Simulation summary

C40 NbSi2 [P6422] by GGA-PBE → lattice parameter along the a axis 4.813 Å, unit cell dimension c 6.612 Å, density 5.599 g/cm³, mean nearest-neighbour distance 2.589 Å, minimum atomic pair distance r_min 2.573 Å; vs lab value: a = 4.785, c = 6.576 Å (CrSi2 type (C40), X-ray diffraction), density = 5.7 g/cm³ (hexagonal, 298 K)
ordered Sn₀.₅Si₀.₅O₂ [Fmmm, no. 69] by GGA-PBEsol (remark: doubtful) → harmonic average of the effective mass of holes over crystal directions 1.541 m_0
B1 RbF, (0 0 1) face, d_slab = 8.6 Å by r²SCAN → VBM depth below vacuum 6.08 eV
VFeCo2N [Pmmm] by MACE-MPA-0 (machine-learned potential) → formation energy referenced to the P4/mmm phases of VFe₃N and VCo₃N -33.78 meV atom⁻¹
ordered SrCa₂Sn₀.₅Ge₀.₅O [Cmmm, no. 65] by SevenNet-0 (machine-learned potential) → transverse sound velocity vt of the polycrystalline aggregate 2.691 km/s, elastic-constant Debye temperature TD 309.9 K
VOBr [Pmmn], sheet, 2 layers by DFT-LDA → workfunction 5.23 eV
AgCu₅Sn₂ [Pmm2, no. 25], In_Ag center, substituted fraction x = 1/4 by GGA-PBEsol → average DOS within approximately ±0.4 eV of the Fermi level 0.242 states/eV per atom
AgFeAs [P4/nmm, no. 129], (0 0 1) face, d_slab = 12.2 Å by GGA-PBE (remark: doubtful) → mean nearest-neighbour distance 2.485 Å, film thickness t from the outermost nuclear positions 10.04 Å, minimum atomic pair distance r_min 2.364 Å
PbF2 [Fm-3m], (111) surface, 6.8 Å film by GGA-PBEsol → VBM depth below vacuum 6.49 eV
HAl5O8 [P63mc], Zn substituting for Al (site 2 of 3), 1 in 10 by AM05 → calculated largest spacing between adjacent energy levels near the Fermi level 4.485 eV, calculated E_gap (HOMO-LUMO) 0.000 eV
Ag₂S [Cmcm, no. 63], neutral S_Ag center (3-fold site), biaxial ε∥ = -2.4% on (001), 24 atoms/cell by PW91 → calculated largest spacing between adjacent energy levels near the Fermi level 0.586 eV, calculated E_gap (HOMO-LUMO) 0.000 eV; vs lab value: undoped Ag2S (P21/c): band gap = 1.0 eV (diffuse reflectance spectroscopy)
CaSi, (001) film, about 8 Å thick, with La for the outermost Ca by GGA-PBEsol → mean nearest-neighbour distance 2.734 Å, z_max − z_min of the atomic positions 6.142 Å, substituent–host nearest-neighbor distance in the film 3.071 Å
CaCdCl₄ [C2/m, no. 12] by PBEsol+D3(BJ) (remark: doubtful: it includes the strain energy of another functional's geometry) → heat of formation -1.86 eV atom⁻¹
ZrTaC₂ [R-3m, no. 166], (11-20) face, d_slab = 4.8 Å by GGA-PBEsol → surface formation energy 3.73 J/m²
Hf₄PtCd [C2/m, no. 12], (1 0 0) face, d_slab = 16.9 Å by GGA-PBEsol → mean nearest-neighbour distance 2.868 Å, film thickness t from the outermost nuclear positions 14.79 Å, minimum atomic pair distance r_min 2.749 Å
Hf₃CN₂ [C2/m, no. 12], P_C center, substituted fraction x = 1/5 by r²SCAN → average DOS within approximately ±0.4 eV of the Fermi level 0.255 states/eV per atom
ordered Zr₀.₂₅Ti₀.₇₅O₂ [Pm, no. 6], vanadium-on-Ti substitution (site 1 of 3), substituted fraction x = 1/6 by GGA-PBE (remark: doubtful: it includes the strain energy of another functional's geometry) → substitutional energy 2.26 eV
Ga₂NAs [R3m, no. 160] by PBE+D3(BJ) (remark: doubtful: it includes the strain energy of another functional's geometry) → heat of formation -0.05 eV atom⁻¹
Pd2InSb [P4/mmm], neutral Sb vacancy, 32-atom cell, from the pure elements by GGA-PBE (remark: doubtful: it includes the strain energy of another functional's geometry) → E_form -0.24 eV
Ga₂AlAs₃, (11-20) film, slab thickness ca. 8 Å, Miller indices {110} in the underlying cubic lattice, Sb substitution at the outermost As positions by HSE06@PBE → calculated lowest direct band-gap energy E_dir 1.527 eV
antifluorite Li₂O, (1 1 1) face, d_slab = 10.6 Å by PBE+D3(BJ) → conduction band minimum below the vacuum level 0.96 eV
TiTaGe2Si2 [F222], (110) surface, 4.2 Å film by GGA-PBEsol → workfunction 3.88 eV
half-Heusler TaCoSb by GGA-PBE (remark: doubtful) → average DOS within approximately ±0.4 eV of the Fermi level 1.026 states/eV per atom
ordered Sc₀.₂₅In₀.₂₅Al₀.₅N [P3m1, no. 156], neutral Vac_N center (next to 3 Al and 1 Sc), 32 atoms per supercell, pure elements as reference by MACE-MPA-0 (machine-learned potential) → E_form 4.20 eV